Simulation summary

At the DFT (PBE) level, monoclinic tungsten molybdenum nitride (WMoN2) in No. 12 (+0.5% uniaxial strain along [010]) (remark: doubtful: the average over energy may be far from the value at the Fermi level itself, and can even change the other way) shows a mean density of states in a window of roughly ±0.4 eV centred on EF of 0.459 states/eV per atom.
According to MS2, zinc-blende chromium monoantimonide in No. 216 (remark: doubtful: it includes the strain energy of another functional's geometry) has a relative energy vs. the P63/mmc polymorph of 607.4 meV atom⁻¹.
According to DFT (PBEsol), monoclinic gallium aluminum oxide (GaAlO3) in No. 8 (+0.75% biaxial strain in the (001) plane) has a volume of 10.1 A^3/atom.
According to PET-MAD-S 1.6 (machine-learned potential), tetragonal indium aluminum nitride (InAlN2) in No. 123 has a B0 of 223 GPa.
According to MACE-MPA-0 (machine-learned potential), hexagonal hafnium tungsten sulfide (Hf9W4S) in No. 194 has a volume of 19.9 A^3/atom.
According to DFT (PBE), CsBrF in I4/mmm (remark: doubtful) has a direction-averaged hole mass mh (harmonic mean) of 2.932 mₑ.
At the DFT (PBE) level, Er5Ni2In in I4/mcm shows an a of 7.602 Å and a c-axis length of 13.28 Å. In experiments on it, a = 7.546, c = 13.233 Å (polycrystal, powder XRD).
According to DFT (PBEsol), tetragonal magnesium zinc oxide (MgZnO2) in No. 141 (-0.5% uniaxial strain along [100]) has a c-axis length of 8.530 Å, a crystallographic density Dx of 5.301 g/cm³, a ⟨dNN⟩ of 2.100 Å, a shortest center-to-vertex distance in the Zn coordination polyhedron of 2.108 Å, a first-shell Zn bond distance (max.) of 2.168 Å and a mean ε_trans of 0.158 %.
At the DFT (PBE) level, RuMg in P4/mmm shows a mean density of states in a window of roughly ±0.2 eV centred on EF of 1.487 states/eV per atom and a mean magnitude of the group velocity on the Fermi surface of 3.493 10⁵ m/s.
At the DFT (PBE) level, NbSi6C7 in R3m (-1% biaxial strain in the (0001) plane) shows a mean density of states in a window of roughly ±0.4 eV centred on EF of 0.182 states/eV per atom, a strain energy Es of 3.634 meV atom⁻¹ and a direction-averaged in-plane stress σip (positive for tension) of -5.370 GPa.
According to DFT (PBEsol), B2 CoHf has a total magnetic moment per atom of 0.34 Bohr magnetons per atom.
According to rev-vdW-DF2, PbCdO2 in C2/m has a formation energy per atom of -1.16 eV/atom.
At the DFT (PBE) level, Re3Fe3Pt2 in Amm2 (-4.5% uniaxial strain along [001], other dimensions held) shows a mean density of states in a window of roughly ±0.2 eV centred on EF of 0.734 states/eV per atom, a spin polarization near the Fermi level of 41.17 % and a highest spin moment of any atom of 1.857 Bohr magnetons.
According to PBE0, rhombohedral indium aluminum oxide (InAl3O6) in No. 146 (on the lattice of GaAl3O6) has a calculated Eg^dir of 6.586 eV.
According to HSEsol, monoclinic hafnium dioxide in No. 14 has a calculated band gap of 5.48 eV. As measured, it has a band gap of 5.9 eV.
According to r2SCAN meta-GGA, FeTaO4 in F222 (remark: doubtful) has a CBM effective mass of 8.32 mₑ.
At the DFT (PBE) level, ZrTiO4 in C2/m (-0.5% biaxial strain in the (001) plane) (remark: doubtful) shows a direction-averaged hole mass mh (harmonic mean) of 2.124 mₑ.
According to DFT-LDA, orthorhombic Sb2PClI2 in No. 26 has a formation energy per atom of -0.43 eV/atom.
According to EAM (force field), rhombohedral Co2Ni3Cu2 intermetallic in No. 160 has a volume of 11.2 A^3/atom.
At the r2SCAN meta-GGA level, trigonal magnesium cadmium zinc sulfide (MgCdZn2S4) in No. 156 (+2% biaxial strain in the (0001) plane) shows a volume of 22.3 A^3/atom.
According to r2SCAN meta-GGA, a sheet of ZrPtS2Se2 (+0.75% biaxial strain in its plane) has a direction-averaged hole mass mh (harmonic mean) of 0.748 mₑ, a strain energy Es of 1.035 meV atom⁻¹ and an avg. in-plane σ2D (tension > 0) of 0.628 N/m.
According to PBE0, tetragonal H4AlNF4 in No. 140 has a calculated band gap of 9.61 eV.
According to WC, tetragonal Ru2PtAgAl intermetallic in No. 107 (+3% uniaxial strain along [110]) has a mean density of states in a window of roughly ±0.2 eV centred on EF of 1.130 states/eV per atom and a tension-positive uniaxial stress of 4.869 GPa.
At the PET-OMat-S (machine-learned potential) level, monoclinic hafnium tantalum titanium silicide (Hf3TaTi4Si8) in No. 6 shows a Voigt–Reuss–Hill shear modulus of 92.25 GPa and an aggregate Young's modulus Y (VRH) of 230.5 GPa.